Simulation summary

According to DFT-PBE, erbium iron carbide (ErFe4C) (space group #191) has an energy of formation of -0.13 eV per atom.

At the PW91 level, a sheet of Hf3VSe8 (remark: doubtful: it includes the strain energy of another functional's geometry) shows an energy of formation of -1.13 eV per atom.

At the DFT-PBEsol level, CuSbSe2 (space group R3m) shows an energy of formation of 0.01 eV per atom. Experimentally, CuSbSe2 (Pnma) has a formation enthalpy of -98.49 kJ/mol (powder, 298 K, EMF).

According to DFT-PBEsol, sodium scandium iron oxide (NaSc2FeO6) (space group #148) has an energy of formation of -2.39 eV per atom.